Task: estimate the r²SCAN result for La$_3$Cr$_5$SiO$_{14}$ (P3, No. 143).
Answer: largest local magnetic moment (spin contribution) 2.890 μB

Q: What does PBE+U give for Na$_4$MgFe$_3$F$_{12}$ (sodium magnesium iron fluoride) (Im$\bar{3}$m, No. 229)?
A: The largest local magnetic moment (spin contribution) is 3.790 μB.

Task: estimate the PBEsol result for intermetallic Ni$_2$Cu$_3$ (R$\bar{3}$m, No. 166) (remark: doubtful).
Answer: largest local magnetic moment (spin contribution) 0.174 μB

Q: What does r²SCAN give for BaVP$_2$O$_8$ (C2/c, No. 15)?
A: The largest local magnetic moment (spin contribution) is 1.020 μB.

Q: What does PBE give for Y2Fe3SiGe4 (C2/c)?
A: The largest local magnetic moment (spin contribution) is 0.000 μB.

Q: What does r²SCAN give for CoPO4 (P3121)?
A: The largest local magnetic moment (spin contribution) is 2.869 μB.
Measurements on CoPO4 (Pnma) find an ordered moment of 3.1 μB (for Co, neutron powder diffraction).

Task: estimate the r2SCAN+rVV10 result for beta-MnO$_2$ (P4$_2$/mnm, No. 136) (-1.5% equibiaxial strain in (100)).
Answer: largest local magnetic moment (spin contribution) 2.675 μB
Experiment gives unstrained MnO2 (P42/mnm) an ordered moment of 2.34 μB (for Mn).

Q: What does PBE give for La$_2$FeAlO$_6$ (lanthanum iron aluminum oxide) (R$\bar{3}$, No. 148) (remark: doubtful)?
A: The largest local magnetic moment (spin contribution) is 2.210 μB.

Task: estimate the HSEsol result for Ni$_2$ZnO$_4$ (nickel zinc oxide) (I4$_1$/a, No. 88).
Answer: largest local magnetic moment (spin contribution) 0.869 μB

Task: estimate the HSE06 result for CuFeHf$_2$O$_6$ (copper iron hafnium oxide) (R3, No. 146).
Answer: largest local magnetic moment (spin contribution) 4.082 μB

Q: What does PBE+U give for LiCu3Cr2F12 (Cmmm)?
A: The largest local magnetic moment (spin contribution) is 2.940 μB.

Task: estimate the PBE result for intermetallic La$_3$GdPt$_4$Bi$_4$ (P$\bar{4}$3m, No. 215) (+1.5% axial strain along [001] at fixed cross-section).
Answer: largest local magnetic moment (spin contribution) 6.957 μB, total energy per atom referenced to zero strain 2.543 meV/atom and uniaxial stress (tension positive) 1.914 GPa

Task: estimate the r²SCAN result for MnReO5 (Pnma).
Answer: largest local magnetic moment (spin contribution) 3.680 μB

Task: estimate the PBEsol result for Li$_2$Cr$_3$TeO$_8$ (R$\bar{3}$m, No. 166) (+2.25% equibiaxial strain in (10$\bar{1}$0)).
Answer: largest local magnetic moment (spin contribution) 2.675 μB, total energy per atom referenced to zero strain 7.740 meV/atom and mean in-plane normal stress in the tension-positive convention 5.246 GPa

Task: estimate the HSE03 result for CuV$_2$Se$_4$ (copper vanadium selenide) (Fd$\bar{3}$m, No. 227) (constrained to the CuCr$_2$Se$_4$ lattice).
Answer: largest local magnetic moment (spin contribution) 1.583 μB

Task: estimate the PBE+U result for Tl2Cr3VO8 (R-3m).
Answer: largest local magnetic moment (spin contribution) 3.070 μB

Task: estimate the LDA result for a sheet of VSeTe.
Answer: largest local magnetic moment (spin contribution) 0.648 μB

Q: What does PW91 give for NiCdTi$_2$O$_6$ (nickel cadmium titanium oxide) (R3, No. 146)?
A: The largest local magnetic moment (spin contribution) is 1.531 μB.

Task: estimate the PBEsol result for Mo4GaTe8 (F-43m).
Answer: largest local magnetic moment (spin contribution) 0.179 μB

Q: What does rev-vdW-DF2 give for MnPS3 (C2/m) (+0.75% uniaxial strain along [010])?
A: The largest local magnetic moment (spin contribution) is 4.159 μB, the total energy per atom referenced to zero strain is 0.248 meV/atom and the uniaxial stress (tension positive) is 0.611 GPa.
In the lab, unstrained MnPS3 (C2/m) shows an ordered moment of 4.43 μB (for Mn, by neutron diffraction).

Task: estimate the r²SCAN result for CsCaVF7 (Cmcm).
Answer: largest local magnetic moment (spin contribution) 1.000 μB

Q: What does PBE give for cubic perovskite SrVO$_3$ (alternating spin-up and spin-down (001) planes) (remark: doubtful)?
A: The largest local magnetic moment (spin contribution) is 0.212 μB and the energy relative to the ferromagnetically initialized configuration is -5.32 meV per V atom.

Q: What does PBE give for intermetallic Ta$_6$PdNi$_6$Ga$_{16}$ (Fm$\bar{3}$m, No. 225)?
A: The largest local magnetic moment (spin contribution) is 0.000 μB.

Q: What does PBE+U give for Pb2Mn3O8 (R-3m)?
A: The largest local magnetic moment (spin contribution) is 3.210 μB.

Task: estimate the PBE result for intermetallic Y$_4$NiSn$_8$ (Pmm2, No. 25).
Answer: largest local magnetic moment (spin contribution) 0.000 μB

Task: estimate the vdW-DF2 result for Li$_4$TaCo$_3$O$_8$ (lithium tantalum cobalt oxide) (R$\bar{3}$m, No. 166).
Answer: largest local magnetic moment (spin contribution) 2.708 μB

Task: estimate the HSE06 result for Pb$_2$BiVO$_6$ (lead bismuth vanadium oxide) (P4/mmm, No. 123) (at 3 GPa) (remark: not the ground state).
Answer: largest local magnetic moment (spin contribution) 0.771 μB

Task: estimate the PBEsol result for hexagonal Gd$_2$O$_3$.
Answer: largest local magnetic moment (spin contribution) 6.778 μB

Task: estimate the PBE result for MnGe3S2Se2 (Imm2) (-3% biaxial strain in the (001) plane).
Answer: largest local magnetic moment (spin contribution) 4.278 μB, total energy per atom referenced to zero strain 20.70 meV/atom and mean in-plane normal stress in the tension-positive convention -5.555 GPa

Q: What does r²SCAN give for AgMnOsO$_4$ (silver manganese osmium oxide) (P4$_1$22, No. 91)?
A: The largest local magnetic moment (spin contribution) is 4.400 μB.

Q: What does PBE+U give for CaCr$_4$O$_7$ (calcium chromium oxide) (C2/c, No. 15)?
A: The largest local magnetic moment (spin contribution) is 2.970 μB.

Task: estimate the PBE result for Ti$_3$Co$_{20}$C$_6$ (titanium cobalt carbide) (Fm$\bar{3}$m, No. 225).
Answer: largest local magnetic moment (spin contribution) 1.070 μB